DFT results

| formula | space group | theory | remark | energy of formation [eV per atom] | observed |
|---|---|---|---|---|---|
| PbAs2O6 | P-31m | HSE06 | - | -1.33 | - |
| Na2TaBiSe6 | R-3 | PBEsol | - | -0.47 | - |
| Ge9Si7 | P3m1 | LDA | doubtful: it includes the strain energy of another functional's geometry | 0.02 | - |
| HgMg3S3Te | R3m | r2SCAN | - | -1.18 | - |
| SrAuCu4 | P-6m2 | r2SCAN | - | -0.18 | - |
| ScTiN2 | P4/mmm | HSE06 | doubtful: it includes the strain energy of another functional's geometry | -1.95 | - |
| D019 MoCo3 | P63/mmc | r2SCAN | - | 0.10 | formation enthalpy = -21.2 kJ/mol (298 K, solid-electrolyte emf data) |
| AuBiS | P1 | r2SCAN | doubtful: the cell's symmetry or starting geometry may have kept it from a lower structure | -0.01 | - |
| AuZrP2 | P4/nmm | PBEsol | - | -0.65 | - |
| ScSn2N3 | P-3m1 | HSE06 | - | -0.06 | - |
| PbPdPt2O6 | Cmmm | PBEsol | - | -0.72 | - |
| Ru2As3Bi | Pm | r2SCAN+rVV10 | doubtful: it includes the strain energy of another functional's geometry | -0.25 | - |
| Sn3Ge6Si5 | R3m | OFR2 | doubtful: it includes the strain energy of another functional's geometry | 0.09 | - |
| Y4Hf3Zr3O18 | Cm | HSE06 | doubtful: it includes the strain energy of another functional's geometry | -3.57 | - |
| Rh4Pt6Ni2CuAu3 | P1 | r2SCAN | doubtful: it includes the strain energy of another functional's geometry | 0.03 | - |
| Fe4Pt3Ag2 | C2/m | HSE06 | doubtful: it includes the strain energy of another functional's geometry | -0.18 | - |
| AuPd4NiSn2 | Amm2 | PBEsol | - | -0.37 | - |
| CuAu2AgIn2 | R3m | PET-OMat-S (machine-learned potential) | - | -0.06 | - |
| Fe3CoPtNi7 | Pmmm | PBEsol | - | -0.09 | - |
| MgGeN2 | R-3m | HSE06 | - | -0.37 | - |
| CdCoOS | P4/nmm | r2SCAN | - | -0.75 | - |
| W3Te4 | P63/m | rMS-RPBEl | doubtful: it includes the strain energy of another functional's geometry | 0.27 | - |
| Ba2SrIrSe6 | Fm-3m | PBEsol | - | -1.00 | - |
| Ti2Co4AgIr | P4/mmm | optB86b-vdW | doubtful: it includes the strain energy of another functional's geometry | -0.25 | - |